When ZrIr2Zn (space group Fm-3m, #225) is calculated with rev-vdW-DF2, the theoretical E_gap is 0.0 eV.
When CuBiSeTe (space group R-3m, #166) is calculated with LDA (VWN), the theoretical E_gap is 0.2 eV.
We ran GGA-PBEsol on Pb5STe4 (space group Immm, #71) and found that its theoretical E_gap is 0.4 eV.
We ran HSE on a perovskite InCrO3(1 0 0) slab (5.4-Å-thick slab) (remark: not the ground state) and found that its theoretical E_gap is 1.8 eV.
When zirconium(IV) selenide (space group C2/m, #12) is calculated with HSE, the theoretical E_gap is 0.0 eV. As measured, ZrSe2 (1T, P-3m1) has a band gap of 1.2 eV.
We ran HSE on the (110) surface of Pd5Zn4Al (space group P4/mmm) (4.4 Å film) and found that its theoretical E_gap is 0.0 eV.
We ran BEEF-vdW on Fe2Ni (space group Pnma) and found that its theoretical E_gap is 0.0 eV.
We ran HSE on the (010) surface of Hf2CuGe (space group P21/m) (11.2 Å film) and found that its theoretical E_gap is 0.0 eV.